Calculated properties

Crystal & Symmetry & System & Functional & Remark & Result & experiment \\
\hline
hexagonal Zr$_2$Se & #194 & - & HSE & without LO-TO splitting & top optical phonon 252 cm⁻¹ & - \\
tetragonal ordered Ba$_{0.5}$Ca$_{0.5}$InAlTe$_4$ & #89 & - & r²SCAN & - & lattice constant a 8.451 Å; lattice constant c 7.047 Å; density 4.889 g/cm³; mean distance to the nearest neighbour 2.796 Å; shortest distance from In to its first shell of neighbours 2.817 Å; longest distance from In to its first shell of neighbours 2.817 Å & - \\
La2YFe3Si6 & C2/m & +1.12% shear strain between [100] and [010] & GGA-PBEsol & - & lowest optical phonon at the zone centre (negative if imaginary) 104.6 cm⁻¹ & - \\
trigonal ordered Ga$_{0.5}$Al$_{0.5}$P$_{0.75}$As$_{0.25}$ & #156 & - & GFN1-xTB (tight binding) & - & volume 22.1 Å³ per atom & - \\
AgCuAl2O4 & P-6m2 & -0.5% biaxial strain in the (0001) plane & r²SCAN & - & strain normal to the (0001) plane 0.141 % & - \\
GeGa2O4 & Ama2 & - & mBEEF & - & calculated smallest direct gap 4.014 eV & - \\
1T-VTe$_2$ & - & shear strain of +2.25% between the [1$\bar{1}$00] and [11$\bar{2}$0] directions & HSE06+D3(BJ) & - & net moment 0.42 μB per atom & - \\
triclinic TaHfC & #2 & - & GGA-PBEsol & doubtful: the cell's symmetry or starting geometry may have kept it from a lower structure & lattice constant a 3.150 Å; lattice constant b 5.512 Å; lattice constant c 5.932 Å; mean distance to the nearest neighbour 2.194 Å & - \\
CsAlS2 & C2/c & +1.6% uniaxial strain along [010] & r²SCAN & without LO-TO splitting & top optical phonon 525 cm⁻¹ & - \\
monoclinic ordered LiGaS$_{0.5}$Se$_{1.5}$ & #5 & - & r²SCAN & - & hole mass (harmonic mean over directions) 0.528 m_e; shear modulus (Hill average) 20.73 GPa; Young's modulus (Hill average) 53.37 GPa; Poisson's ratio (Hill average) 0.287; longitudinal speed of sound in a polycrystal 4.216 km/s & - \\
tetragonal Ti$_2$C & #136 & at the lattice parameters of Zr$_2$C & r²SCAN & - & resistivity at 300 K 87.4 μΩ cm & - \\
tetragonal ordered GaAs$_{0.25}$P$_{0.5}$Sb$_{0.25}$ & #82 & - & AM05 & - & volume 23.2 Å³ per atom & - \\
tetragonal Ti$_2$Rh & #139 & (100) biaxial strain, ε = +0.5% & PET-MAD-S 1.6 (machine-learned potential) & without LO-TO splitting & top optical phonon 329 cm⁻¹ & - \\
tetragonal Sc$_2$CoIn & #123 & (100) biaxial strain, ε = -1.5% & WC & - & density of states within about 0.2 eV of the Fermi level 0.496 states/eV per atom; mean Fermi velocity 4.169 10⁵ m/s; spin polarisation near the Fermi level 13.98 %; largest spin moment on one atom 0.921 μB & - \\
orthorhombic ordered CdSe$_{0.25}$Te$_{0.75}$ & #65 & - & r²SCAN & without LO-TO splitting & top optical phonon 128 cm⁻¹ & - \\
D019 Fe$_3$Sn & - & shear strain of +5.4% between the [11$\bar{2}$0] and [0001] directions & PBEsol+SOC & - & net moment 1.75 μB per atom & Fe3Sn (P63/mmc): net moment 1.7 μB/atom (at 2 K, by SQUID magnetometry, on a single crystal) \\